Q: What does PBE give for NaO4VY (I4mm)?
A: The volume is 11.8 Å³/atom.

Q: What does optB88-vdW give for Rb (Im-3m)?
A: The volume is 84.8 Å³/atom.
As measured, it has a volume of 88.70 Å³/atom (90 K, diffraction).

Q: What does PBE give for Ho2Mn3Si (Cmcm)?
A: The volume is 16.7 Å³/atom.

Q: What does PET-MAD-S 1.6 (machine-learned potential) give for 2H-cuprous aluminate (P6_3/mmc)?
A: The volume is 9.9 Å³/atom.
As measured, CuAlO2 (P63/mmc) has a volume of 9.99 Å³/atom (diffraction).